Simulation summary

At the LAK level, NbMo (space group Pm-3m) shows a density of states within about 0.2 eV of the Fermi level of 0.625 states/eV per atom, a mean Fermi velocity of 7.714 10⁵ m/s and an energy relative to the Cmm2 structure of -63.83 meV/atom.

Measurements on NiSi (Pnma) find a bulk modulus of 165 GPa (powder, 300 K, synchrotron X-ray diffraction in a diamond anvil cell). At the GFN1-xTB (tight binding) level, NiSi (nickel monosilicide) (space group P63/mmc) (started as NiAs type) shows a bulk modulus of 90 GPa.

At the r²SCAN level, Sr2ZrRuO6 (space group I4/m) (+1.2% biaxial strain in the (001) plane) shows a calculated band gap of 0.00 eV.

According to GGA-PBE, WAl5 (space group P6322) has a volume of 15.5 Å³/atom.

In experiments on Ag5SbS4 (Cmc21), a = 7.84, b = 12.47, c = 8.54 Å (diffraction, on the paper's own axes). In experiments on unstrained Ag5SbS4 (stephanite, Cmc21), the density is 6.26 g/cm³. At the GGA-PBEsol level, stephanite (Ag5SbS4) (+2% biaxial strain in the (010) plane) shows a lattice constant a of 7.843 Å, a lattice constant b of 11.85 Å, a lattice constant c of 8.732 Å, a density of 6.459 g/cm³, a mean distance to the nearest neighbour of 2.479 Å and a shortest distance from S to its first shell of neighbours of 2.461 Å.

According to MACE-MPA-0 (machine-learned potential), ordered Mg0.25Cd0.5Hg0.25Te (space group Cm) (+2.4% uniaxial strain along [001]) has an energy relative to the unstrained cell of 2.369 meV/atom and a uniaxial stress, positive in tension of 0.895 GPa.

According to rSCAN, Mn2PtNi5 (space group P4/mmm) has a magnetic moment of 1.37 μB/atom.

According to DFT-LDA, Pb2AlNbO6 (space group Pmm2) (-0.75% biaxial strain in the (001) plane) has a lattice constant a of 3.873 Å, a lattice constant b of 7.680 Å, a lattice constant c of 3.962 Å, a density of 8.880 g/cm³, a mean distance to the nearest neighbour of 2.019 Å and a shortest distance from Al to its first shell of neighbours of 1.886 Å.

According to GGA-PBE, ordered Mg0.75Zn0.25O (space group R-3m) has a hole mass (harmonic mean over directions) of 1.117 m_e.

According to HSE06@PBE, ZnSiN2 (zinc silicon nitride) (space group R3m) (-2.4% biaxial strain in the (0001) plane, other dimensions held) has a calculated band gap of 2.31 eV.

According to mBJ, HgZn5Se6 (space group Pm) (+1% biaxial strain in the (001) plane) has a hole mass (harmonic mean over directions) of 0.449 m_e.

According to r²SCAN, a 2D form of ordered InTe0.5Se0.5 (remark: without LO-TO splitting) has a highest zone-center phonon of 212 cm-1.

At the GGA-PBE level, ordered CdS0.5Se0.5 (space group Cm) shows a lattice constant a of 15.86 Å, a lattice constant b of 4.292 Å, a lattice constant c of 10.21 Å, a density of 4.992 g/cm³ and a mean distance to the nearest neighbour of 2.600 Å.

At the rev-vdW-DF2 level, ordered W0.5Mo0.5Se1.5Te0.5 (space group P3m1) shows a lattice constant a of 3.359 Å, a lattice constant c of 26.64 Å, a density of 8.220 g/cm³, a mean distance to the nearest neighbour of 2.579 Å, a shortest distance from W to its first shell of neighbours of 2.550 Å and a longest distance from W to its first shell of neighbours of 2.718 Å.

In the lab, unstrained In0.5Ga0.5P (alloy, F-43m) shows a highest zone-centre phonon of 372 cm⁻¹ (infrared transmission). According to GGA-PBEsol, ordered In0.5Ga0.5P (space group R3m) (on the lattice of InGaAs2) (remark: without LO-TO splitting) has a highest zone-center phonon of 299 cm-1.

At the GGA-PBEsol level, NaLaTi2O6 (space group I-42m) (remark: doubtful) shows a hole mass (harmonic mean over directions) of 1.943 m_e.

At the GGA-PBEsol level, Li2FeSiO4 (space group Amm2) shows a magnetic moment of 0.00 μB/atom.

At the GGA-PBEsol level, L10 PdFe (spins alternating (100) planes) shows a calculated band gap of 0.00 eV.

According to HSE06@PBE, ordered Ga0.4Al0.6P0.4As0.6 (space group Imm2) (-3% biaxial strain in the (100) plane, other dimensions held) has a calculated smallest direct gap of 1.923 eV.

According to r²SCAN, ordered SnSe1.25S0.75 (space group Cm) (+2% biaxial strain in the (010) plane, other dimensions held) has a calculated smallest direct gap of 0.677 eV.

At the GGA-PBE level, Zr2N2O (space group P1) (-4.5% uniaxial strain along [001]) shows a lattice constant a of 5.537 Å, a lattice constant b of 5.576 Å, a lattice constant c of 9.799 Å, a density of 5.923 g/cm³, a mean distance to the nearest neighbour of 2.090 Å and a shortest distance from Zr to its first shell of neighbours of 2.053 Å.

At the DFT-LDA level, TePF (space group P-6m2) shows a density of states within about 0.2 eV of the Fermi level of 0.422 states/eV per atom.

According to GLLB-SC, SnC (tin monocarbide) (space group P63mc) has a calculated smallest direct gap of 1.327 eV.

According to r²SCAN, GaAlNAs (space group P3m1) (-3% biaxial strain in the (0001) plane, other dimensions held) (remark: doubtful) has a density of states at the Fermi level of 0.114 states/eV per atom and an energy relative to the unstrained cell of 22.32 meV/atom.